white tin (Sn) | LDA | volume: 26.0 Å^3/atom [lab value: volume 27.05 Å³/atom (diffraction)]
Al4PAs3 [No. 160] | GGA-PBE | volume: 22.8 Å^3/atom
SiSb [No. 187] | GGA-PBE | volume: 22.1 Å^3/atom
CaMgCuO3 [No. 44] | MACE-MPA-0 (machine-learned potential) | volume: 11.6 Å^3/atom
Ti2WMoC4 [No. 12] | GGA-PBE | volume: 10.3 Å^3/atom
Lu2Y3V2O12 [No. 12] | PBE+U | volume: 12.7 Å^3/atom
Mg2ZnO3 [No. 164], biaxial ε_∥ = -1.2%, (0001) plane | GGA-PBE | volume: 9.7 Å^3/atom
TbPrCr7P4 [No. 31] | GGA-PBE | volume: 14.9 Å^3/atom
CdSbSnI [Pmmn] | PET-OMAD-S (machine-learned potential) | volume: 29.5 Å^3/atom
NbCl2Br2 [No. 8], pressurized to 3 GPa | PET-OMat-S+D3(BJ) (machine-learned potential) | volume: 23.8 Å^3/atom
PtNi3Si4 [No. 146], biaxial ε_∥ = -4.5%, (0001) plane | GGA-PBE | volume: 12.2 Å^3/atom
BiSbTe3 [No. 160], uniaxial strain ∥ [11-20]: +0.75% | LDA | volume: 32.3 Å^3/atom
In5Al2P2As5 [No. 160], uniaxial strain ∥ [0001]: +1% | GGA-PBEsol | volume: 26.0 Å^3/atom
InGaAsSb [P3m1], +0.5% biaxial strain in the (0001) plane | PET-MAD-S 1.6 (machine-learned potential) | volume: 29.0 Å^3/atom
In5PAs4 [I-4], +2% biaxial strain in the (001) plane | PBE+D3(BJ) | volume: 28.7 Å^3/atom
T2-MgAl2C2 [No. 164] | GGA-PBEsol | volume: 11.4 Å^3/atom [lab value: volume 11.49 Å³/atom (298 K, diffraction)]
HfTiO4 [No. 12], uniaxial strain ∥ [010]: -1.5% | PET-OMAD-S (machine-learned potential) | volume: 12.6 Å^3/atom
V2SnGe [No. 47] | GGA-PBEsol | volume: 15.7 Å^3/atom
Hf2Nb2CN3 [Pm], -0.75% biaxial strain in the (001) plane | GGA-PBEsol | volume: 11.0 Å^3/atom
Li2AgBi [No. 216] | PET-OMat-S (machine-learned potential) | volume: 20.1 Å^3/atom [lab value: volume 19.10 Å³/atom (diffraction)]
cubic GeTe [Fm-3m] | r²SCAN | volume: 26.3 Å^3/atom [lab value: volume 27.16 Å³/atom (diffraction)]
BC2N [No. 17], pressurized to 6 GPa | MS2 | volume: 5.7 Å^3/atom
B2PN [No. 115], biaxial ε_∥ = -1.6%, (001) plane | PBE+D3 | volume: 8.4 Å^3/atom
ZnSiN2 [R-3m] | optB88-vdW | volume: 8.9 Å^3/atom